{"compound": "(100) BeGeN2 surface", "space_group": "Pna21", "system": "slab thickness = 7.7 Å", "method": "PBEsol", "surface energy per unit area [J/m²]": 2.1}
{"compound": "CaNi5", "space_group": "P6/mmm", "system": "neutral calcium vacancy (VCa), Ni-rich limit, 36-atom supercell", "method": "PET-OMat-S (machine-learned potential)", "E_f [eV]": 2.8}
{"compound": "(100) Ta3Ge2 surface", "space_group": "P4/mbm", "system": "slab thickness = 13.6 Å", "method": "optPBE-vdW", "DOS within ~0.2 eV of EF [states/eV per atom]": 0.514}
{"compound": "Ba4N2HBr", "space_group": "R-3m", "system": "neutral hydrogen vacancy (VH), vs. pure elements, 32 atoms/cell", "method": "SCAN+rVV10", "remark": "doubtful: it includes the strain energy of another functional's geometry", "E_f [eV]": 1.1}
{"compound": "BaBF5", "space_group": "Pmn21", "system": "silicon dopant on a boron site (SiB), 1 in every 4 substituted", "method": "r2SCAN", "total spin moment ms of the cell [Bohr magnetons]": 1, "maximum site-projected spin moment [Bohr magnetons]": 0.159}
{"compound": "SrMgIrGe2", "space_group": "I-4m2", "system": "neutral germanium interstitial (Ge_i), vs. pure elements, 25 atoms/cell", "method": "r2SCAN", "remark": "doubtful: the cell, or its vacuum, may be too small for this result", "E_f [eV]": 1.6}
{"compound": "(010) Fe3Al2 surface", "space_group": "Fdd2", "system": "slab thickness = 9.2 Å", "method": "r2SCAN", "remark": "doubtful: it includes the strain energy of another functional's geometry", "surface energy per unit area [J/m²]": 2.1}
{"compound": "LaSc3Al8", "space_group": "P3m1", "system": "neutral lanthanum-on-scandium antisite defect (LaSc) (next to 12 Al, 3 La and 1 Sc), vs. pure elements, 36 atoms/cell", "method": "optB86b-vdW", "remark": "doubtful: it includes the strain energy of another functional's geometry", "E_f [eV]": 0.0}
{"compound": "(001) ZrCrB surface", "space_group": "P4/nmm", "system": "slab thickness = 13.4 Å", "method": "LDA (VWN)", "remark": "doubtful: it includes the strain energy of another functional's geometry", "surface energy per unit area [J/m²]": 2.1}
{"compound": "Sr3Al2Hf3O12", "space_group": "R3", "system": "neutral aluminum vacancy (VAl) (site 2 of 2), vs. pure elements, 40 atoms/cell", "method": "HSE06", "remark": "doubtful: it includes the strain energy of another functional's geometry", "E_f [eV]": 12.5}
{"compound": "Zr3PbO8", "space_group": "I-42m", "method": "LDA", "calculated largest energy gap near the Fermi level [eV]": 2.362, "calculated E_gap (HOMO-LUMO) [eV]": 2.362}
{"compound": "TlPdF3", "space_group": "Pm-3m", "system": "mercury dopant on a thallium site (HgTl), 1 in every 8 substituted", "method": "r2SCAN", "remark": "doubtful", "substitution energy [eV]": 2.1}
{"compound": "(100) CsAgCdTe2 surface", "space_group": "I-4m2", "system": "slab thickness = 4.6 Å", "method": "PBEsol", "electron affinity (EA) [eV]": 3.2}
{"compound": "FePt3Ga", "space_group": "C2/c", "system": "(010) surface, 21.7 Å film", "method": "TM", "electron work function [eV]": 5.3}
{"compound": "Ru6CoAg", "space_group": "P4/mmm", "system": "neutral cobalt vacancy (VCo), supercell of 32 atoms", "method": "HSE06", "DOS within ~0.4 eV of EF [states/eV per atom]": 0.991}
{"compound": "ordered Sn0.6Ge0.4", "space_group": "Cm", "system": "neutral tin vacancy (VSn) (site 1 of 6), Ge-rich limit, 30-atom supercell", "method": "PET-MAD-S 1.6 (machine-learned potential)", "E_f [eV]": 1.7}
{"compound": "Co2Al5", "space_group": "P63/mmc", "method": "vdW-DF", "DOS within ~0.4 eV of EF [states/eV per atom]": 0.279}
{"compound": "(11-20) MoRu2Co surface", "space_group": "P-6m2", "system": "slab thickness = 5.4 Å", "method": "PBEsol+DMFT", "maximum PM-phase persistent d-shell moment [Bohr magnetons]": 1.347, "largest instantaneous d-shell moment m_inst [Bohr magnetons]": 1.815, "quasiparticle mass renormalization": 2.305}
{"compound": "(100) CaCo2SiP surface", "space_group": "I4mm", "system": "slab thickness = 3.8 Å", "method": "r2SCAN", "surface energy per unit area [J/m²]": 1.8}
{"compound": "La5YSb6", "space_group": "C2/m", "method": "r²SCAN+SOC", "DOS within ~0.4 eV of EF [states/eV per atom]": 0.126}
{"compound": "ordered Ga0.25Al0.75As", "space_group": "R3m", "system": "neutral aluminum vacancy (VAl) (site 2 of 6), supercell of 48 atoms", "method": "HSE06", "calculated largest energy gap near the Fermi level [eV]": 1.054, "calculated E_gap (HOMO-LUMO) [eV]": 0.000, "lab value": "undoped Ga0.25Al0.75As (alloy, F-43m): band gap 2.0 eV (300 K, indirect, Schottky barrier photoresponse)"}
{"compound": "NaMnSi2O6 clinopyroxene", "method": "r2SCAN", "ΔHf [eV per atom]": -2.7}
{"compound": "TiNbWAl", "space_group": "P4mm", "method": "PET-OMat-S (machine-learned potential)", "ΔHf [eV per atom]": -0.2}
{"compound": "delafossite YCuO2", "space_group": "R-3m", "system": "Au substituting for Cu, 1 in 7", "method": "r2SCAN", "substitution energy [eV]": 0.6}
{"compound": "Ag2HgGeTeSSe2", "space_group": "P1", "method": "CAM-B3LYP", "remark": "doubtful: it includes the strain energy of another functional's geometry", "alloy formation enthalpy from the C2 parent compounds Ag2HgGeS2Se2 and Ag2HgGeTe2Se2 [meV/atom]": 8.234}
{"compound": "SrGaSiH", "space_group": "P3m1", "system": "(11-20) surface, 4.2 Å film", "method": "r2SCAN", "VBM depth below vacuum [eV]": 3.9}
{"compound": "LiFeSnPbO6", "space_group": "R3", "method": "r2SCAN", "mean Pb–neighbor distance (6 nearest neighbors) [Å]": 2.323, "mean Sn–neighbor distance (6 nearest neighbors) [Å]": 2.080}
{"compound": "AgCd2GaS4", "space_group": "I-42m", "method": "HSE12", "calculated Eg (direct) [eV]": 2.436, "lab value": "AgCd2GaS4 (Pmn21): band gap 2.28 eV (single crystal, 297 K, optical absorption edge)"}
{"compound": "Ir6Zn5Ge", "space_group": "Cmmm", "system": "neutral zinc vacancy (VZn) (site 2 of 3), supercell of 36 atoms", "method": "PBEsol", "DOS within ~0.4 eV of EF [states/eV per atom]": 0.664}
{"compound": "NaInTiF6", "space_group": "P312", "system": "Cl substituting for F, 1 in 18", "method": "DD-r²SCANH", "calculated largest energy gap near the Fermi level [eV]": 5.615, "calculated E_gap (HOMO-LUMO) [eV]": 5.615}
{"compound": "(100) SrLaGe4 surface", "space_group": "I-4m2", "system": "slab thickness = 4.5 Å", "method": "PBEsol", "electron work function [eV]": 3.5}
{"compound": "B4PAsSb2", "space_group": "R3m", "method": "HSE06", "average electron effective mass [m₀]": 0.30}